Simulation summary

With PET-OMAD-S (machine-learned potential), we obtain for In₂SnPb (I-4m2) (uniaxial strain ε = +1% along [010]) (remark: doubtful: it relaxed to a cell whose proportions differ from the given one's by over 8%; without LO-TO splitting) a maximum zone-center phonon frequency (no LO-TO splitting) of 94 cm-1.
Calculations on Hg₄SnGe₃S₄ (P3m1) with PET-OMAD-S (machine-learned potential) (remark: doubtful: it relaxed to a cell whose proportions differ from the given one's by over 8%; without LO-TO splitting) yield a maximum zone-center phonon frequency (no LO-TO splitting) of 251 cm-1.
With r2SCAN meta-GGA, we obtain for VPd₇ (I4/mmm) (uniaxial strain ε = -1% along [110]) (remark: without LO-TO splitting) a maximum zone-center phonon frequency (no LO-TO splitting) of 227 cm-1.
With DFT (PBEsol), we obtain for Li₄HgSb₂ (R-3m) (remark: without LO-TO splitting) a maximum zone-center phonon frequency (no LO-TO splitting) of 351 cm-1.
With DFT (PBEsol), we obtain for Sc₃Si (P6₃/mmc) (remark: without LO-TO splitting) a maximum zone-center phonon frequency (no LO-TO splitting) of 290 cm-1.
With r2SCAN meta-GGA, we obtain for CaCu₄In (F-43m) (uniaxial strain ε = -0.75% along [001]) (remark: without LO-TO splitting) a maximum zone-center phonon frequency (no LO-TO splitting) of 250 cm-1.
With PET-OMat-S (machine-learned potential), we obtain for PdSiGe (Pmn2₁) (remark: without LO-TO splitting) a maximum zone-center phonon frequency (no LO-TO splitting) of 348 cm-1.
Calculations on PtSi (platinum monosilicide) (Pm-3m) (at the lattice parameters of RuSi) with DFT-LDA (remark: without LO-TO splitting) yield a maximum zone-center phonon frequency (no LO-TO splitting) of 238 cm-1.
Calculations on HfTiSe2Te2 (P-3m1) (+1% uniaxial strain along [11-20]) with HSE06+D3(BJ) (remark: without LO-TO splitting) yield a maximum zone-center phonon frequency (no LO-TO splitting) of 306 cm-1.
With PET-OMat-S (machine-learned potential), we obtain for Ag₂HgBr₂I₂ (P1) (remark: without LO-TO splitting) a maximum zone-center phonon frequency (no LO-TO splitting) of 132 cm-1.
Calculations on Y₃Co₂Ga (P4/mmm) (-0.75% (001) biaxial strain) with DFT (PBEsol) (remark: without LO-TO splitting) yield a maximum zone-center phonon frequency (no LO-TO splitting) of 200 cm-1.
Calculations on MnAl (manganese aluminum) (P4/mmm) (external pressure of 10 GPa) with rVV10 (remark: without LO-TO splitting) yield a maximum zone-center phonon frequency (no LO-TO splitting) of 378 cm-1.
Calculations on Ca₄N₂ClI (R-3m) with PET-OMat-S (machine-learned potential) (remark: without LO-TO splitting) yield a maximum zone-center phonon frequency (no LO-TO splitting) of 469 cm-1.
Calculations on Na₂ScSbS₄ (P2/m) with MACE-MPA-0 (machine-learned potential) (remark: without LO-TO splitting) yield a maximum zone-center phonon frequency (no LO-TO splitting) of 276 cm-1.
Calculations on Ti6PdPt (Pm-3) with EAM (force field) (remark: without LO-TO splitting) yield a maximum zone-center phonon frequency (no LO-TO splitting) of 410 cm-1.
With PET-MAD-S 1.6 (machine-learned potential), we obtain for TiTaMnNi (F-43m) (-0.5% (001) biaxial strain) (remark: without LO-TO splitting) a maximum zone-center phonon frequency (no LO-TO splitting) of 256 cm-1.
With PET-OMAD-S (machine-learned potential), we obtain for VWSi₂C₄ (P3m1) (remark: without LO-TO splitting) a maximum zone-center phonon frequency (no LO-TO splitting) of 795 cm-1.
With DFT (PBEsol), we obtain for BaLa2SnO6 (R3) (on the lattice of SrLa2SnO6) (remark: without LO-TO splitting) a maximum zone-center phonon frequency (no LO-TO splitting) of 599 cm-1.
Calculations on InMoO₄F (C2/m) (uniaxial strain ε = -3% along [001]) with r2SCAN meta-GGA (remark: without LO-TO splitting) yield a maximum zone-center phonon frequency (no LO-TO splitting) of 994 cm-1.
With r2SCAN+D3(BJ)-ATM, we obtain for MgIn2SnN4 (I-42m) (remark: without LO-TO splitting) a maximum zone-center phonon frequency (no LO-TO splitting) of 633 cm-1.
As measured, HfS2 (1T, P-3m1) at ambient pressure has a highest zone-centre phonon of 340.2 cm⁻¹ (300 K, Raman scattering). Calculations on HfS₂ (hafnium(IV) sulfide) (R-3m) (external pressure of 1 GPa) with HSE06+D3 (remark: without LO-TO splitting) yield a maximum zone-center phonon frequency (no LO-TO splitting) of 342 cm-1.
Calculations on FeRhPt4 (Amm2) with DFT (PBEsol) (remark: without LO-TO splitting) yield a maximum zone-center phonon frequency (no LO-TO splitting) of 207 cm-1.
Calculations on VPd₂Zn (P4/mmm) with DFT-LDA (remark: without LO-TO splitting) yield a maximum zone-center phonon frequency (no LO-TO splitting) of 285 cm-1.
With HSEsol, we obtain for BaZnGe (P6₃/mmc) (+0.8% (0001) biaxial strain) (remark: without LO-TO splitting) a maximum zone-center phonon frequency (no LO-TO splitting) of 194 cm-1.
With r2SCAN meta-GGA, we obtain for PtPdCuSn (I-4m2) (remark: without LO-TO splitting) a maximum zone-center phonon frequency (no LO-TO splitting) of 185 cm-1.
Calculations on Li4Cl3Br (Pm-3m) with WC (remark: without LO-TO splitting) yield a maximum zone-center phonon frequency (no LO-TO splitting) of 318 cm-1.
Calculations on SnCd2ZnO4 (Imma) with DFT (PBEsol) (remark: without LO-TO splitting) yield a maximum zone-center phonon frequency (no LO-TO splitting) of 446 cm-1.
Calculations on GaAlO₃ (R3m) (external pressure of 1 GPa) with rev-vdW-DF2 (remark: without LO-TO splitting) yield a maximum zone-center phonon frequency (no LO-TO splitting) of 748 cm-1.
Calculations on YAu₂As₂ (P-3m1) with DFT (PBEsol) (remark: without LO-TO splitting) yield a maximum zone-center phonon frequency (no LO-TO splitting) of 188 cm-1.
Calculations on MgCrO₄ (magnesium chromate(VI)) (I4₁/amd) with DFT (PBEsol) (remark: without LO-TO splitting) yield a maximum zone-center phonon frequency (no LO-TO splitting) of 964 cm-1.
With r2SCAN meta-GGA, we obtain for Mg₂CdHgZn₂Te₆ (P2) (+2.4% (001) biaxial strain) (remark: without LO-TO splitting) a maximum zone-center phonon frequency (no LO-TO splitting) of 252 cm-1.
Calculations on YWO₄ (Cmmm) (-3% (001) biaxial strain) with HSE06 hybrid DFT (remark: without LO-TO splitting) yield a maximum zone-center phonon frequency (no LO-TO splitting) of 876 cm-1.